Benchmark for C12H7Br2N (P21)

### Volume
| source | value | notes |
|---|---|---|
| expt. | 11.95 Å³/atom | 296 K, diffraction |
| r²SCAN+rVV10 | 11.33 Å³/atom | calculated |